Simulation summary

formula, space group, case, theory, remark, result, observed
Mo1 S2 Se2 W1, Pm, -, GFN1-xTB (tight binding), doubtful: it relaxed to a cell whose proportions differ from the given one's by over 8%, theoretical width of the largest electronic gap close to E_F 1.185 eV; theoretical energy separation between the highest filled and lowest empty states 1.185 eV, "Mo1 S2 Se2 W1 (alloy, P63/mmc): optical gap 1.74 eV (nanostructure, UV-Vis absorbance)"
CdSnSb2, R3m, "(11-20) surface, 4.7 Å film", PBEsol, -, electron affinity (EA) 4.12 eV, -
O4 V1 W1(0 1 0) surface, Cmmm, 3.4 Å thick film, PBE, -, average nearest-neighbor distance 1.942 Å; height difference between the highest and lowest nuclei in the film 2.600 Å; shortest nearest-neighbor distance 1.933 Å, -
IrO2, P42/mnm, "(110) surface, 12.8 Å film", PBE, -, average nearest-neighbor distance 1.971 Å; height difference between the highest and lowest nuclei in the film 12.06 Å; shortest nearest-neighbor distance 1.946 Å, -